Simulation summary

Crystal  Space group  Case  Functional  Remark  Result  experiment
YIrZn  No. 63  neutral yttrium-on-zinc antisite (Y_Zn), relative to the pure elements, supercell of 36 atoms  r2SCAN meta-GGA  -  formation energy 0.53 eV  -
Al3As2Sb  No. 6  neutral missing arsenic atom (V_As) (site 1 of 4), 48-atom simulation cell  r2SCAN meta-GGA  -  mean outward shift of the defect site's first shell of neighbours -0.169 Å; largest shift of a host atom 0.827 Å  -
Ti3Ga  -  (111) film, about 9 Å thick, with Al for the outermost Ga  DFT (PBEsol)  -  density of states within about 0.2 eV of the Fermi level 1.151 states/eV per atom; spin polarisation near the Fermi level 11.45 %; largest spin moment on one atom 0.488 μB  -
WC-type TaN  -  -  HSE06 hybrid DFT  -  bulk modulus 373 GPa  bulk modulus = 369 GPa (powder, synchrotron XRD in a diamond anvil cell to 41 GPa)
SnGe2SiSe4S4  No. 3  -  MS1  -  volume 27.9 Å³/atom  -
Y2ZnMnO6  No. 12  substitutional iron impurity at the manganese site (Fe_Mn), substituted fraction x = 1/4  DFT (PBEsol)  doubtful  theoretical widest gap near the Fermi level 0.840 eV  -
(001) Ti2Ge surface  No. 139  7.1 Å slab  LDA (VWN)  doubtful: it includes the strain energy of another functional's geometry  surface energy 1.78 J/m2  -
CsLaCdTe3  Cmcm  neutral La-on-Cd antisite, 36-atom cell  optB88-vdW  -  net spin moment of the cell 1 μB; largest spin moment on one atom 0.323 μB  -